DFT results

compound & symmetry & experiment & functional & remark & volume per atom [Å³/atom] \\
\hline
Sr3Li2AuSn3 & R32 & - & r2SCAN+SOC & - & 27.7 \\
Al4 Cu1 Ti5 & P4/mmm & - & r²SCAN & - & 15.6 \\
I2 S2 Zr1 & C2/m & - & r2SCAN+D3(BJ) & - & 31.6 \\
YErNi6Si4 & P6/mmm & - & PET-OMat-S (machine-learned potential) & not the ground state & 13.8 \\
Ba1 Pt2 Sn6 Sr1 & Amm2 & - & PBEsol & - & 26.1 \\
Ag6 Au1 & Fmmm & - & GFN1-xTB (tight binding) & - & 19.0 \\
Ba1 Cu1 Pd1 Si1 & R3m & - & PET-OMat-S (machine-learned potential) & - & 22.7 \\
Ba4 Bi3 Hg4 K4 Sb1 & P$\bar{4}$3m & - & r²SCAN & - & 36.9 \\
Ag2 As1 In1 Se4 & Aem2 & - & r²SCAN & - & 27.4 \\
Nb3 Pd1 Pt1 Ta3 & R3 & - & r²SCAN & - & 17.3 \\
Br1 Po1 Sb1 & P3m1 & - & r2SCAN+D3(BJ) & - & 33.8 \\
Sb1 Te1 Ti1 & Immm & - & r²SCAN & - & 23.3 \\
Cr1 Ta3 & P4/mmm & - & r²SCAN & - & 16.4 \\
BaSrAl4O8 & P1 & - & SevenNet-0+D3(BJ) (machine-learned potential) & - & 14.5 \\
HfNbTa2C4 & P-1 & - & r²SCAN & - & 11.4 \\
Ru2RhCo3 & P3m1 & - & MACE-MPA-0 (machine-learned potential) & - & 12.7 \\
Ga1 Pb1 V4 & P4/mmm & - & r²SCAN & - & 15.2 \\
Sn4 Ti6 Zr1 & R$\bar{3}$m & - & OFR2 & - & 18.9 \\
Re1 S4 W1 & Pmmn & - & r2SCAN+rVV10 & - & 17.9 \\
O4 Sb1 V1 & Cmc2$_1$ & - & r²SCAN & - & 12.8 \\
Co1 Cr1 & Pmma & - & MEAM (force field) & - & 11.3 \\
FeNi2 & I41/amd & - & MACE-MPA-0 (machine-learned potential) & - & 11.3 \\
Sc3ZnO & Pm-3m & - & MS0 & - & 16.7 \\
Ag1 Fe2 S3 & P2$_1$/c & Ag1 Fe2 S3 (Cmce): volume 20.36 Å³/atom (diffraction) & PBEsol & doubtful & 16.9 \\
HfAuCuZn & F-43m & - & r²SCAN & - & 16.0 \\
RbPS3 & Immm & - & r2SCAN+D3(BJ) & - & 26.7 \\
Bi1 S3 Sb1 Se2 Sn2 & Cm & - & r²SCAN & - & 27.8 \\
Hf1 In2 & Cmmm & - & PBEsol & - & 21.2 \\
Be2 Cd5 S4 Te4 Zn1 & Cm & - & PET-OMAD-S+D3(BJ) (machine-learned potential) & - & 24.6 \\
ordered Cs$_{0.5}$Li$_{2.5}$Bi & P3m1 & - & PBEsol & - & 28.0 \\
Ta2WMo & P4/mmm & - & r²SCAN & - & 16.8 \\
ordered CdSe$_{0.5}$S$_{0.5}$ & P3m1 & - & PET-OMAD-S+D3(BJ) (machine-learned potential) & - & 25.6 \\